First-principles data

r2SCAN meta-GGA run on tetragonal Nb2CoIrPd8 in P-4m2 finished: average volume per atom = 16 A^3/atom
mTASK run on cubic inverse perovskite Ca3GeO finished: computed band gap = 0.8 eV [expt.: Ca3GeO (Imma): band gap 0.8 eV (powder, diffuse reflectance)]
r2SCAN+D3(BJ) run on Sn5SSe5Te4 in P3m1, -2% biaxial strain in the (0001) plane finished: computed band gap = 0.0 eV
HSE06 hybrid DFT run on Nb6InSn in Pm-3 finished: near-Fermi-level density of states (DOS, window half-width ≈ 0.2 eV) = 1.014 states/eV per atom
MN12-SX run on cubic Ba2HfMoO6 in Fm-3m finished: computed band gap = 0.0 eV
DFT (PBEsol) run on orthorhombic MgSb2 in Cmce finished: average volume per atom = 28 A^3/atom
DFT-LDA run on cubic CrAg3 in Pm-3m finished: total magnetic moment per atom = 1.1 μB per atom
DFT (PBEsol) run on monoclinic Fe2CoMn3 in P2/m finished: minimum distance from Mn to its nearest neighbors = 2.416 angstrom, maximum first-shell bond length around manganese = 2.446 angstrom
DFT-LDA run on tetragonal HfZrO4 in I41/a, +0.5% isotropic strain within the (001) plane finished: computed Eg (direct) = 4.196 eV
r2SCAN meta-GGA run on rhombohedral RbSbTe2 in R3m finished: formation energy per atom = -0.6 eV atom⁻¹
HSE06 hybrid DFT run on tetragonal InScAl2N4 in I-4m2 finished: effective mass of electrons = 0.48 mₑ
HSE06 hybrid DFT run on rhombohedral Ir3Te2 in R32 finished: near-Fermi-level density of states (DOS, window half-width ≈ 0.2 eV) = 0.452 states/eV per atom
r2SCAN meta-GGA run on InMn2Rh3 in P4/mmm finished: mass density = 9.941 g/cm^3, nearest-neighbor distance averaged over all atoms = 2.664 angstrom, lattice constant a = 3.095 angstrom, c = 9.303 angstrom, mean In-site bond distance (CN = 14) = 2.912 angstrom
PET-OMAD-S (machine-learned potential) run on rhombohedral Cs6BiSbS6 in R3m finished: bulk elastic modulus = 10 GPa
r2SCAN meta-GGA run on orthorhombic K2SiAs2 in Ibam finished: lattice constant a = 7.003 angstrom, unit-cell parameter b = 13.32 angstrom, c = 6.358 angstrom, mass density = 2.868 g/cm^3, nearest-neighbor distance averaged over all atoms = 2.794 angstrom [expt.: a = 6.999 Å (quoted from Hurng et al., on the paper's own axes)]
rVV10 run on beta-acetonitrile (C2H3N) in Cmc21, at 2 GPa finished: directional harmonic mean hole mass ⟨1/mh*⟩⁻¹ = 1.470 mₑ
HSE06 hybrid DFT run on tetragonal Gd2AgZn in P4/mmm, +2% isotropic strain within the (001) plane finished: average volume per atom = 25 A^3/atom
SevenNet-l3i5 (machine-learned potential) run on tetragonal Hf4Cr2IrRh in P4/mmm finished: formation energy per atom = -0.5 eV atom⁻¹
PET-OMat-S (machine-learned potential) run on cubic In2Sn in Fm-3m, with the lattice vectors of In2Ge finished: wavenumber of the lowest-lying optical phonon at the Brillouin zone centre (negative if imaginary) = 103.4 1/cm
evGW0@r2SCAN run on trigonal Rb3ClBr2 in P-3m1 finished: computed Eg (direct) = 7.594 eV
OFR2 run on tetragonal Cr5AlSi4 in P4/mmm (remark: doubtful) finished: spin polarization P close to the Fermi level = -44.52 %
DFT-LDA run on monoclinic Sn3PbO8 in Pm, +2% isotropic strain within the (001) plane finished: strong optical absorption onset E_onset at 10 μm⁻¹ = 2.162 eV, reflectivity at 589 nm = 20.26 %, refractive index n (λ = 589 nm) = 2.547, extinction coefficient at 589 nm = 0.442, refractive index n (λ = 193 nm) = 2.198, extinction coefficient at 193 nm = 0.545
PET-OMat-S (machine-learned potential) run on rhombohedral Pt2Cu2Al in R-3m finished: average volume per atom = 14 A^3/atom
DFT (PBEsol) run on rhombohedral Ba3ZnSe4 in R-3c, +1.6% [0001] uniaxial strain finished: average volume per atom = 32 A^3/atom
DFT (PBEsol) run on monoclinic Ge7S5Se2 in C2/m finished: bulk elastic modulus = 70 GPa
MACE-MPA-0 (machine-learned potential) run on monoclinic Nb2Ni7 in C2/m (remark: without LO-TO splitting) finished: maximum zone-center phonon frequency (no LO-TO splitting) = 384 1/cm
r2SCAN meta-GGA run on Li2BaCrO4 in I-42m finished: average volume per atom = 13 A^3/atom
DFT (PBEsol) run on hexagonal BaPdO3 in P63/mmc finished: average volume per atom = 15 A^3/atom
WC run on cubic FeH3 in Pm-3m finished: average volume per atom = 4 A^3/atom
r2SCAN meta-GGA run on orthorhombic Ba3CaTe2Se2 in Cmmm finished: average volume per atom = 38 A^3/atom
HSE06+D3(BJ) run on triclinic C20H20F6O4PS12 in P-1 finished: computed band gap = 0.0 eV
r2SCAN meta-GGA run on tetragonal In3GaSb4 in P-4m2 finished: average volume per atom = 34 A^3/atom